{"compound": "bcc Zr", "method": "AM05", "mean density of states in a window of roughly ±0.2 eV centred on EF [states/eV per atom]": 1.823, "⟨vF⟩ [10⁵ m/s]": 4.024}
{"compound": "L10 FePt", "observed": "ordered moment 2.8 μB (for Fe, by neutron diffraction, on a bulk sample)", "method": "SCAN", "mean density of states in a window of roughly ±0.2 eV centred on EF [states/eV per atom]": 0.578, "⟨vF⟩ [10⁵ m/s]": 5.696, "near-EF spin polarization [%]": -51.97, "highest spin moment of any atom [μB]": 3.218}
{"compound": "Ge3 Ir1 La1", "space_group": "I4mm", "system": "+1% isotropic strain within the (001) plane", "method": "r2SCAN+rVV10", "mean density of states in a window of roughly ±0.2 eV centred on EF [states/eV per atom]": 0.301}
{"compound": "HfZrVN3", "space_group": "P3m1", "system": "-2.4% biaxial strain in the (0001) plane", "method": "LDA", "remark": "doubtful", "mean density of states in a window of roughly ±0.2 eV centred on EF [states/eV per atom]": 0.474}
{"compound": "Ca6SnBiN2", "space_group": "Fm-3m", "method": "AM05", "mean density of states in a window of roughly ±0.2 eV centred on EF [states/eV per atom]": 0.462}
{"compound": "Ag2 Cu1 Sn1", "space_group": "Pmn21", "system": "at 10 gigapascals", "method": "PW91", "mean density of states in a window of roughly ±0.2 eV centred on EF [states/eV per atom]": 0.233}
{"compound": "NaSb", "space_group": "P4/mmm", "method": "LDA+SOC", "remark": "doubtful", "mean density of states in a window of roughly ±0.2 eV centred on EF [states/eV per atom]": 0.317}
{"compound": "Ni1 Ru2", "space_group": "C2/m", "system": "-0.5% isotropic strain within the (001) plane", "method": "PBE", "mean density of states in a window of roughly ±0.2 eV centred on EF [states/eV per atom]": 1.174}
{"compound": "C15 ScAl2", "system": "at 5 gigapascals", "method": "PBE", "mean density of states in a window of roughly ±0.2 eV centred on EF [states/eV per atom]": 0.598}
{"compound": "hcp Ru", "space_group": "P63/mmc", "system": "+0.5% biaxial strain in the (0001) plane", "method": "LDA", "mean density of states in a window of roughly ±0.2 eV centred on EF [states/eV per atom]": 0.767, "⟨vF⟩ [10⁵ m/s]": 6.988}
{"compound": "Nb1 O2", "space_group": "I41/amd", "system": "under uniaxial strain of -1% in the [110] direction", "method": "r2SCAN", "mean density of states in a window of roughly ±0.2 eV centred on EF [states/eV per atom]": 0.235, "total energy per atom referenced to zero strain [meV/atom]": 0.971, "uniaxial stress (tension positive) [GPa]": -2.473}
{"compound": "RuB2-type OsB2", "system": "at 8 gigapascals", "observed": "OsB2 (Pmmn) at ambient pressure: melting point 2140 K (roughly)", "method": "r2SCAN", "mean density of states in a window of roughly ±0.2 eV centred on EF [states/eV per atom]": 0.184, "melting point [K]": 2247}
{"compound": "NaBaSnBiO6", "space_group": "F-43m", "method": "AM05", "remark": "doubtful", "mean density of states in a window of roughly ±0.2 eV centred on EF [states/eV per atom]": 0.136}
{"compound": "Nb1 S1 Se1", "system": "nanosheet", "method": "LDA", "mean density of states in a window of roughly ±0.2 eV centred on EF [states/eV per atom]": 0.782}
{"compound": "Ge1 Mo1 Si5 W2", "space_group": "Cm", "system": "+3% isotropic strain within the (100) plane", "method": "rVV10", "mean density of states in a window of roughly ±0.2 eV centred on EF [states/eV per atom]": 0.135}
{"compound": "CsCl-type RuAl", "method": "PBEsol", "mean density of states in a window of roughly ±0.2 eV centred on EF [states/eV per atom]": 0.778, "⟨vF⟩ [10⁵ m/s]": 5.671}
{"compound": "Mo2RhPtAl4", "space_group": "R-3m", "system": "at 12 GPa", "method": "PBEsol", "mean density of states in a window of roughly ±0.2 eV centred on EF [states/eV per atom]": 1.199, "highest spin moment of any atom [μB]": 0.015}
{"compound": "Co2 Nb1 Pt1", "space_group": "P4/mmm", "system": "under uniaxial strain of +2% in the [110] direction", "method": "r2SCAN", "mean density of states in a window of roughly ±0.2 eV centred on EF [states/eV per atom]": 0.328, "⟨vF⟩ [10⁵ m/s]": 3.701, "near-EF spin polarization [%]": -47.56, "highest spin moment of any atom [μB]": 0.759}
{"compound": "CsCl-type TiCu", "system": "keeping the TiRu lattice", "observed": "unstrained TiCu (amorphous): Young's modulus 98.1 GPa", "method": "PBE", "mean density of states in a window of roughly ±0.2 eV centred on EF [states/eV per atom]": 0.770, "⟨vF⟩ [10⁵ m/s]": 3.057, "near-EF spin polarization [%]": -4.97, "Hill shear modulus [GPa]": 44.86, "modulus of elasticity (Hill average) [GPa]": 120.8, "elastic constant C11 [GPa]": 162.7}
{"compound": "Ti2IrPtSi4", "space_group": "Pm", "system": "-3% biaxial strain in the (100) plane", "method": "PBE", "mean density of states in a window of roughly ±0.2 eV centred on EF [states/eV per atom]": 0.372}
{"compound": "Al2 Si2 Y1", "space_group": "P-3m1", "method": "LAK", "mean density of states in a window of roughly ±0.2 eV centred on EF [states/eV per atom]": 0.304}
{"compound": "Al1 Ti1", "space_group": "P4/nmm", "system": "under uniaxial strain of +2% in the [110] direction", "method": "LDA", "mean density of states in a window of roughly ±0.2 eV centred on EF [states/eV per atom]": 0.951}
{"compound": "Cd1 Se1 Sn2 Te2", "space_group": "P3m1", "method": "PBE", "remark": "doubtful", "mean density of states in a window of roughly ±0.2 eV centred on EF [states/eV per atom]": 0.049}
{"compound": "B20 MnSi", "space_group": "P213", "system": "-1.5% biaxial strain in the (001) plane", "observed": "unstrained MnSi (B20, P213): ordered moment 0.4 μB (for Mn, approximate, low-temperature helical phase)", "method": "LDA", "mean density of states in a window of roughly ±0.2 eV centred on EF [states/eV per atom]": 0.951, "near-EF spin polarization [%]": -12.02, "highest spin moment of any atom [μB]": 0.654}